Simulation summary

triclinic BiI2Br (P1, triclinic) / HSE06+D3(BJ) / volume 38.3 Å3/atom
Zr4RuOs3Fe4Sn4 (P-43m) / HISS / volume 15.7 Å3/atom
orthorhombic Hg4S3Se (Pmn21, orthorhombic) / GGA-PBEsol / volume 26.4 Å3/atom
rutile VO2 (P42/mnm) / PET-OMat-S (machine-learned potential) / volume 10.3 Å3/atom; vs lab value: volume = 9.77 Å³/atom (diffraction)
tetragonal Y3Rh2Ag (P4/mmm, tetragonal) / GGA-PBEsol / volume 20.6 Å3/atom
monoclinic Ca2La2Pd2CuAg (Cm, monoclinic) / GGA-PBEsol / volume 24.3 Å3/atom
orthorhombic Y4ZnGa3 (Imm2, orthorhombic) / r2SCAN+rVV10 / volume 23.6 Å3/atom
Pt4CuGa (C2/m) / SevenNet-0 (machine-learned potential) / volume 14.8 Å3/atom
tetragonal Pt5Pd (P4/mmm, tetragonal) / r²SCAN / volume 15.2 Å3/atom
HfCu2In (Fm-3m) / PET-OMAD-S (machine-learned potential) / volume 15.8 Å3/atom
orthorhombic Li3BrI2 (Imm2, orthorhombic) / r2SCAN+rVV10 / volume 29.4 Å3/atom
tetragonal TaW2Mo (P4mm, tetragonal) / EAM (force field) / volume 16.3 Å3/atom
monoclinic Ag4TeSe3S2 (Cm, monoclinic) / PET-OMat-S (machine-learned potential) / volume 25.0 Å3/atom
monoclinic Au8CuGe2 (C2/m, monoclinic) / GGA-PBEsol / volume 17.0 Å3/atom
orthorhombic TaRh (Pmma, orthorhombic) / GGA-PBEsol / volume 15.5 Å3/atom
monoclinic Ag3TeSeS2F (Cm, monoclinic) / HSE / volume 25.2 Å3/atom
trigonal Co4NiCu (P3m1, trigonal) / EAM (force field) / volume 11.2 Å3/atom
Rb4O8I3Cl (Imm2) / MACE-MPA-0 (machine-learned potential) / volume 23.1 Å3/atom
orthorhombic Mn2Pt6Ni (Fmmm, orthorhombic) / PET-OMat-S (machine-learned potential) (remark: not the ground state) / volume 14.6 Å3/atom
orthorhombic FrAuSe (Cmcm, orthorhombic) / GGA-PBEsol / volume 36.9 Å3/atom
tetragonal Li2AgPSe4 (I-42m, tetragonal) / HSE / volume 23.3 Å3/atom
tetragonal KAuC2 (P42/mmc, tetragonal) / HSE / volume 26.1 Å3/atom
MnCuFe3Al3 (Imm2) / GGA-PBEsol / volume 11.6 Å3/atom
orthorhombic Ti4GeN2O (Amm2, orthorhombic) / GGA-PBEsol / volume 11.0 Å3/atom
orthorhombic LaAsTe (Pnma, orthorhombic) / r²SCAN / volume 28.9 Å3/atom; vs lab value: volume = 28.05 Å³/atom (153 K, diffraction)
ZrWMoS6 (Cm) / r2SCAN+D3(BJ) / volume 19.2 Å3/atom
rhombohedral Y4Ag2ZnAl (R-3m, rhombohedral) / r²SCAN / volume 23.7 Å3/atom
tetragonal Cs2VF4 (I4/mmm, tetragonal) / GGA-PBEsol (remark: not the ground state) / volume 18.6 Å3/atom
monoclinic Pd5Al6 (C2/m, monoclinic) / PET-MAD-S 1.6 (machine-learned potential) / volume 15.0 Å3/atom
Co4PdPt2Mn2 (C2/m) / GGA-PBEsol / volume 12.6 Å3/atom
rhombohedral Na2PdCl6 (R-3, rhombohedral) / HSE06+D3 / volume 23.7 Å3/atom
tetragonal WRu4Al3 (I4/mmm, tetragonal) / r²SCAN / volume 13.7 Å3/atom